Simulation summary

compound, symmetry, case, theory, remark, result, experiment
AuRu₂Y₃, P4/mmm, -, DFT (r2SCAN), -, "density of states within about 0.2 eV of the Fermi level 0.478 states/eV per atom; Drude plasma energy (mean over directions) 4.740 eV; Drude plasma energy (along c) 6.140 eV; resistivity times mean free path, ρλ (along c) 8.371 10⁻¹⁶ Ω m²", -
CuFeC₅N₆O, I4mm, (001)-plane biaxial strain: +1.2%, r2SCAN+rVV10, -, "largest spin moment on one atom 0.739 μB; energy relative to the unstrained cell 3.002 meV/atom; mean in-plane stress, positive in tension 2.008 GPa", -
Li4AgCl5, R3m, -, DFT (r2SCAN), -, hole mass (harmonic mean over directions) 2.627 m_e, -
ZnHgCd₂Se₄, P-4m2, -, PET-MAD-S 1.6 (machine-learned potential), -, lowest optical phonon at the zone centre (negative if imaginary) 22.35 cm⁻¹; mean lattice thermal conductivity at 300 K 1.143 W/(m K); lattice thermal conductivity across the c axis at 300 K 1.312 W/(m K); lattice thermal conductivity along the c axis at 300 K 0.806 W/(m K); mean lattice thermal conductivity at 300 K with a single isotope of each element 1.158 W/(m K), -
Ir6SnPb5, R32, -, DFT-PBEsol, -, longitudinal speed of sound in a polycrystal 3.725 km/s; transverse speed of sound in a polycrystal 1.800 km/s; elastic Debye temperature 220.2 K, -
RhInLi₂O₄, P2/m, -, SevenNet-0 (machine-learned potential), -, formation energy -1.5 eV/atom, -
Pt₃Co₃Mo₂CrTa₃, P-1, -, DFT-PBEsol, -, formation energy -0.3 eV/atom, -
TiSn₂S₆, C2/m, -, r2SCAN+rVV10, -, bulk modulus 36 GPa, -
HgGaSbTe, R3m, -, PET-MAD-S 1.6 (machine-learned potential), -, shear modulus (Hill average) 19.15 GPa; Young's modulus (Hill average) 50.08 GPa; elastic constant C11 68.38 GPa; elastic constant C12 27.28 GPa; elastic constant C13 28.23 GPa; elastic constant C33 88.83 GPa, -
MgLiAs, F-43m, -, DFT-PBEsol, -, volume 19 Å³/atom, -
AgAlO2, P63/mmc, "+1.5% biaxial strain in the (11-20) plane, other dimensions held", DFT-PBEsol, -, static dielectric constant 11, -
ZnNb₂C, P6₃/mmc, "+2% (10-10) biaxial strain, out-of-plane dimension fixed", hybrid DFT (HSE06), without LO-TO splitting, highest zone-center phonon 666 cm-1, -
ordered Ge₀.₃₇₅Si₀.₆₂₅, R3m, -, DFT (r2SCAN), without LO-TO splitting, highest zone-center phonon 495 cm-1, -
zinc-blende HgTe, -, [110] axis strained uniaxially by -1%, DFT-PBEsol, without LO-TO splitting, highest zone-center phonon 111 cm-1, "HgTe (zinc blende, F-43m): highest zone-centre phonon = 116 cm⁻¹ (film, 1.5 K, resonant Raman scattering)"
SnGe3SeS2Te, Pm, -, r2SCAN+rVV10, -, formation energy -0.2 eV/atom, -
ScY₂MgN, P4/mmm, -, r2SCAN+D3(BJ), -, density of states within about 0.4 eV of the Fermi level 0.605 states/eV per atom, -
AlCu₃S₄, I-42m, [001] axis strained uniaxially by +1.5%, DFT (r2SCAN), -, lowest optical phonon at the zone centre (negative if imaginary) 96.97 cm⁻¹, -
Cu₄AgTa, F-43m, -, DFT (r2SCAN), -, volume 13 Å³/atom, -
HfVSe2Te2, P2/m, -, rVV10, -, density of states within about 0.2 eV of the Fermi level 0.446 states/eV per atom; spin polarisation near the Fermi level 62.79 %; shear modulus (Hill average) 19.11 GPa; Young's modulus (Hill average) 48.53 GPa; largest spin moment on one atom 1.434 μB; Poisson's ratio (Hill average) 0.270, -
InAgSSe, I2₁2₁2₁, -, DFT (r2SCAN), -, lowest optical phonon at the zone centre (negative if imaginary) 18.52 cm⁻¹; mean lattice thermal conductivity at 300 K 0.805 W/(m K); mean lattice thermal conductivity at 300 K with a single isotope of each element 0.808 W/(m K), -
NiHfLa, P4/nmm, -, PET-OMat-S (machine-learned potential), -, shear modulus (Hill average) 30.25 GPa; Young's modulus (Hill average) 80.28 GPa; elastic constant C11 123.4 GPa; elastic constant C12 56.18 GPa; elastic constant C13 52.33 GPa; elastic constant C33 126.6 GPa, -
ZnAuTiSi, Pmmm, -, hybrid DFT (HSE06), -, lowest optical phonon at the zone centre (negative if imaginary) 78.26 cm⁻¹, -
Cd3ZnSe2Te2, R3m, -, optPBE-vdW, -, lowest optical phonon at the zone centre (negative if imaginary) 22.36 cm⁻¹, -
GaZnAuTi, Pmmm, -, DFT-PBEsol, -, volume 15 Å³/atom, -
Bi₂In₄Sr, C2/m, lattice fixed to that of BaIn₄Bi₂, DFT-PBEsol, -, lowest optical phonon at the zone centre (negative if imaginary) 30.21 cm⁻¹, -
NaLiCu2Br4, I222, -, DFT-PBEsol, doubtful: it relaxed to a cell whose proportions differ from the given one's by over 8%; without LO-TO splitting, highest zone-center phonon 308 cm-1, -
Rh₂IrRuCa₄N₄, Fmmm, -, optB88-vdW, doubtful: it includes the strain energy of another functional's geometry, energy of mixing from Ca2IrRhN2 and Ca2RuRhN2 in the Pmmm structure -3.517 meV/atom, -
rock-salt MgSe, Fm-3m, [001] axis strained uniaxially by +2.4%, TASK, -, calculated smallest direct gap 4.962 eV, "unstrained MgSe (zincblende, F-43m): band gap = 4.0 eV"
VLa₂CdO₆, R-3, -, hybrid DFT (HSE06), without LO-TO splitting, highest zone-center phonon 709 cm-1, -
Ti₂SSeTe₂, P3m1, (0001)-plane biaxial strain: -1.2%, r2SCAN+rVV10, -, lowest optical phonon at the zone centre (negative if imaginary) 23.58 cm⁻¹, -
InAl4Sb5, Cm, -, OFR2, doubtful, electron effective mass 0.24 m_e, -
SrCu2O2, I41/amd, -, DFT (r2SCAN), without LO-TO splitting, highest zone-center phonon 609 cm-1, -